{"formula": "Ge2SnSiO8", "sg": "Imm2", "xc": "TASK", "me* [m_e]": 0.31}
{"formula": "ZrNi2Si2", "sg": "I4/mmm", "xc": "DFT (r2SCAN)", "DOS within ~0.4 eV of EF [states/eV per atom]": 0.582}
{"formula": "Mo3Al2C", "sg": "P4132", "case": "Ag substituting for Mo, 1 in 12", "xc": "DFT (r2SCAN)", "unit cell dimension a [angstrom]": 6.882, "average nearest-neighbor distance at the 2-coordinate dopant site [angstrom]": 2.374, "ΔV/V (per-atom volumes) [%]": 1.075}
{"formula": "Zr2NiCu(010)", "sg": "P2_1/m", "case": "6.2 Å film", "xc": "r2SCAN+rVV10", "DOS within ~0.2 eV of EF [states/eV per atom]": 0.984}
{"formula": "SrTcO3", "case": "(110) surface slab, about 10 Å thick (on the ordered crystal's own axes), with S for the outermost O", "xc": "DFT-LDA", "calculated Eg (direct) [eV]": 0.535}
{"formula": "Nb2PdSi2(100)", "sg": "P4/mbm", "case": "19.1 Å film", "xc": "hybrid DFT (HSE06)", "work function φ [eV]": 3.8}
{"formula": "VMnGa", "sg": "I4mm", "case": "neutral vanadium vacancy defect, 27-atom cell", "xc": "r2SCAN+SOC", "DOS within ~0.4 eV of EF [states/eV per atom]": 0.688}
{"formula": "iron monosilicide", "case": "(110) surface slab, about 14 Å thick, with Os for the outermost Fe", "xc": "TASK", "work function φ [eV]": 4.6}
{"formula": "BaPdIn", "sg": "P-62m", "xc": "DFT (r2SCAN)", "formation energy per atom [eV/atom]": -0.6}
{"formula": "TaRuP", "sg": "Pnma", "case": "neutral antisite ruthenium on the tantalum sublattice, 24-atom cell", "xc": "DFT (PBEsol)", "DOS within ~0.4 eV of EF [states/eV per atom]": 0.398}
{"formula": "Ag2PO4", "sg": "Fddd", "case": "substitutional sulfur impurity at the phosphorus site, 1 in 6", "xc": "DFT (PBEsol)", "unit cell dimension a [angstrom]": 5.327, "b [angstrom]": 11.63, "lattice parameter c [angstrom]": 11.86, "average nearest-neighbor distance at the 4-coordinate dopant site [angstrom]": 1.492, "ΔV/V (per-atom volumes) [%]": 0.097}
{"formula": "Sn3Ge5", "sg": "Pmm2", "xc": "r2SCAN+D3(BJ)", "DOS within ~0.4 eV of EF [states/eV per atom]": 0.057}
{"formula": "Bi2Sb2STe5", "sg": "Cm", "case": "substitutional selenium impurity at the tellurium site (site 5 of 5), 1 in 15", "xc": "r2SCAN+D3(BJ)", "unit cell dimension a [angstrom]": 7.390, "b [angstrom]": 4.264, "lattice parameter c [angstrom]": 20.38, "average nearest-neighbor distance at the 3-coordinate dopant site [angstrom]": 2.804, "ΔV/V (per-atom volumes) [%]": -0.904}
{"formula": "Ca4Bi6O13", "sg": "Pm", "case": "K substituting for Ca, 1 in 8", "xc": "hybrid DFT (HSE06)", "energy of substitution [eV]": 4.7}
{"formula": "germanium monotelluride", "case": "substitutional selenium impurity at the tellurium site in a sheet, 11.1% Se", "xc": "DFT-LDA", "VBM depth below vacuum [eV]": 5.5}
{"formula": "gallium niobate", "sg": "I4_1md", "xc": "hybrid DFT (HSE06)", "unit cell dimension a [angstrom]": 6.557, "lattice parameter c [angstrom]": 6.031}
{"formula": "GeO2", "sg": "Pna21", "case": "(100) surface, 5.2 Å film", "xc": "DFT (r2SCAN)", "conduction band minimum below the vacuum level [eV]": 4.2}
{"formula": "In2Ga3As3Sb2", "sg": "Cm", "xc": "DFT (PBEsol)", "Debye temperature (elastic) [K]": 257.6}
{"formula": "lead diiodide", "sg": "P3m1", "case": "2D sheet, 3 layers", "xc": "hybrid DFT (HSE06)", "calculated Eg (direct) [eV]": 3.079, "measured": "PbI2 (R-3m): band gap = 2.98 eV (film, 1 layer, scanning tunnelling spectroscopy)"}
{"formula": "MnPd3Ga2", "sg": "P4/mmm", "case": "neutral Mn-on-Ga antisite, 24-atom cell", "xc": "DFT (PBEsol)", "DOS within ~0.4 eV of EF [states/eV per atom]": 0.476, "spin polarisation near the Fermi level [%]": -21.09, "net spin magnetic moment per cell [μ_B]": 21.13, "maximum local spin moment [μ_B]": 3.933}
{"formula": "spinel Sc2MnS4", "case": "neutral sulfur vacancy defect, 28-atom cell", "xc": "PBEsol+DMFT", "remark": "not the ground state", "highest long-lived on-site d-electron moment in the paramagnetic (PM) phase [μ_B]": 4.768, "largest instantaneous d-shell moment m_inst [μ_B]": 4.793}
{"formula": "BaSnOsO6", "sg": "C2", "xc": "DFT-LDA", "DOS within ~0.4 eV of EF [states/eV per atom]": 0.666}
{"formula": "In5Ge(010)", "sg": "Cmmm", "case": "8.2 Å film", "xc": "BEEF-vdW", "DOS within ~0.2 eV of EF [states/eV per atom]": 0.486}
{"formula": "Ra2ScPtO6", "sg": "Fm-3m", "case": "substitutional chlorine impurity at the oxygen site, 1 in 24", "xc": "r2SCAN+rVV10", "DOS within ~0.4 eV of EF [states/eV per atom]": 0.510}